{"formula": "La3O4At", "sg": "P4/mmm", "xc": "DFT-HSE06", "mean atomic volume [Å^3/atom]": 21.4}
{"formula": "CoPt2Cu2", "sg": "P-3m1", "xc": "DFT-PBEsol", "formation energy [eV/atom]": -0.04}
{"formula": "TlOsBr6", "sg": "R-3m", "case": "same cell size and shape as OsTlCl6", "xc": "DFT (LDA)", "maximum local spin moment [μB]": 1.023}
{"formula": "Bi2GeO5", "sg": "Cmc21", "case": "+2% biaxial strain in the (100) plane", "xc": "DFT-r2SCAN", "harmonic mean of the directional hole effective masses [m0]": 1.507, "ΔE vs. the undeformed cell [meV per atom]": 3.235, "avg. in-plane stress (+ = tension) [GPa]": 1.956}
{"formula": "Ga3PtCd3Ge2", "sg": "P-62m", "xc": "PET-MAD-S 1.6 (machine-learned potential)", "formation energy [eV/atom]": -0.06}
{"formula": "Zn2Rh4HfLi", "sg": "P4/mmm", "xc": "PET-MAD-S 1.6 (machine-learned potential)", "shear modulus (VRH average) [GPa]": 84.54, "VRH Young's modulus [GPa]": 217.2, "elastic constant C11 [GPa]": 286.9, "elastic constant C12 [GPa]": 89.25, "elastic constant C13 [GPa]": 122.3, "elastic constant C33 [GPa]": 269.6}
{"formula": "Mo3Ni2O8", "sg": "P6_3mc", "experimental value": "a = 5.747, c = 9.863 Å (15 K, neutron powder diffraction)", "xc": "DFT-r2SCAN", "remark": "doubtful: this method may have relaxed the cell to another structure than the given one", "a-axis lattice constant [Å]": 5.755, "length of lattice vector c [Å]": 10.12, "ρ [g cm⁻³]": 6.101, "⟨dNN⟩ [Å]": 1.955, "minimum first-shell distance around O [Å]": 1.857, "longest O–neighbour distance in the first coordination sphere [Å]": 2.151}
{"formula": "Sn3Pb3Se2Te4", "sg": "C2/m", "xc": "DFT-PBEsol", "calculated electronic band gap [eV]": 0.00}
{"formula": "Y2PbC", "sg": "P63/mmc", "xc": "DFT-r2SCAN", "elastic constant C33 [GPa]": 151.9, "elastic constant C44 [GPa]": 45.77, "Poisson's ratio (Voigt–Reuss–Hill average)": 0.238, "polycrystalline longitudinal elastic wave velocity vl [km s⁻¹]": 4.529, "aggregate shear-wave velocity VS [km s⁻¹]": 2.655, "Debye temperature from elastic wave velocities [K]": 308.3}
{"formula": "SrRu2Ga5", "sg": "Immm", "case": "on the lattice of SrCo2Ga5", "xc": "DFT-PBEsol", "near-Fermi-level density of states (DOS, window half-width ≈ 0.2 eV) [states/eV per atom]": 0.465}
{"formula": "FePd7", "sg": "Fm-3m", "case": "+2.25% biaxial strain in the (110) plane", "xc": "DFT (LDA)", "ΔE vs. the undeformed cell [meV per atom]": 14.82, "avg. in-plane stress (+ = tension) [GPa]": 7.513}
{"formula": "Ni2Ir2Ru3", "sg": "R-3m", "xc": "N12", "near-Fermi-level density of states (DOS, window half-width ≈ 0.2 eV) [states/eV per atom]": 1.298}
{"formula": "MoTaSi2C4", "sg": "P3m1", "xc": "vdW-DF3-opt1", "near-Fermi-level density of states (DOS, window half-width ≈ 0.2 eV) [states/eV per atom]": 0.403}
{"formula": "Mg2Pb4Se5Te", "sg": "P-3m1", "xc": "PET-OMat-S (machine-learned potential)", "shear modulus (VRH average) [GPa]": 24.19, "VRH Young's modulus [GPa]": 61.87, "elastic constant C11 [GPa]": 72.24, "elastic constant C12 [GPa]": 28.35, "elastic constant C13 [GPa]": 35.86, "elastic constant C33 [GPa]": 76.88}
{"formula": "C3H12BN", "sg": "R3m", "xc": "r²SCAN+D3(BJ)", "remark": "doubtful", "harmonic mean of the directional hole effective masses [m0]": 3.425}
{"formula": "Cs2USe4", "sg": "I4/mmm", "xc": "GAM", "mean atomic volume [Å^3/atom]": 40.4}
{"formula": "CuCo2Sr2O5", "sg": "Amm2", "xc": "DFT-PBEsol", "remark": "doubtful", "mean atomic volume [Å^3/atom]": 12.8}
{"formula": "WAs2", "sg": "C2/m", "case": "+2.4% biaxial strain in (100), no Poisson relaxation", "xc": "PET-MAD-S 1.6 (machine-learned potential)", "ΔE vs. the undeformed cell [meV per atom]": 17.72, "avg. in-plane stress (+ = tension) [GPa]": 6.779}
{"formula": "NiCu3Te4", "sg": "P-43m", "xc": "DFT (LDA)", "formation energy [eV/atom]": -0.01}
{"formula": "GeSi8C", "sg": "R3m", "xc": "PET-OMat-S (machine-learned potential)", "formation energy [eV/atom]": 0.19}
{"formula": "Mg4KPAs2", "sg": "P4/mmm", "case": "at 2 GPa", "xc": "DFT-r2SCAN", "remark": "doubtful", "me* [m0]": 0.39}
{"formula": "GaFeMnW", "sg": "F-43m", "xc": "DFT-HSE06", "remark": "doubtful", "calculated electronic band gap [eV]": 0.27}
{"formula": "Ni12FeSn3", "sg": "P4/mmm", "xc": "MACE-MPA-0 (machine-learned potential)", "bulk modulus B0 [GPa]": 177}
{"formula": "Rb2N2F", "sg": "C2/m", "case": "same cell size and shape as K2N2F", "xc": "DFT-r2SCAN", "reflectivity R(λ = 589 nm) [%]": 0.220, "n at 589 nm": 0.919, "Im(ñ) at 589 nm": 0.039, "n at 193 nm": 1.576, "Im(ñ) at 193 nm": 0.067}
{"formula": "SnGeSeTe", "sg": "Pmmm", "case": "at 1 GPa", "xc": "DFT-r2SCAN", "a-axis lattice constant [Å]": 5.972, "lattice constant b [Å]": 5.978, "length of lattice vector c [Å]": 5.981, "ρ [g cm⁻³]": 6.188, "⟨dNN⟩ [Å]": 2.986, "minimum first-shell distance around Sn [Å]": 2.986}
{"formula": "C8H8N18O8", "sg": "P-1", "case": "(001)-plane biaxial strain: -1%", "xc": "HSE06+D3", "calculated minimum direct energy gap [eV]": 2.977, "harmonic mean of the directional hole effective masses [m0]": 5.188, "ΔE vs. the undeformed cell [meV per atom]": 0.486, "avg. in-plane stress (+ = tension) [GPa]": -0.412}
{"formula": "In7NAs6", "sg": "R3m", "case": "-1.6% biaxial strain in the (0001) plane", "xc": "DFT-PBEsol", "calculated electronic band gap [eV]": 0.00}
{"formula": "Ni5Pd", "sg": "P-62m", "case": "same cell size and shape as MnNi5", "xc": "DFT (LDA)", "magnetic moment per atom [μ_B/atom]": 0.58}
{"formula": "K2VBr6", "sg": "Fm-3m", "case": "spins alternating (111) planes", "xc": "DFT-PBEsol", "magnetic moment per atom [μ_B/atom]": 0.00}
{"formula": "Ga2Co4WMg", "sg": "P4/mmm", "xc": "MS0", "near-Fermi-level density of states (DOS, window half-width ≈ 0.2 eV) [states/eV per atom]": 0.547, "spin polarization near the Fermi level [%]": -17.48, "maximum local spin moment [μB]": 0.972}
{"formula": "In8Al2P8BiSb", "sg": "Pm", "case": "(010)-plane biaxial strain: -2%", "xc": "DFT-PBEsol", "calculated electronic band gap [eV]": 0.00}
{"formula": "C3H5P3O8", "sg": "Cmc2_1", "xc": "r²SCAN+D3(BJ)", "calculated minimum direct energy gap [eV]": 5.728}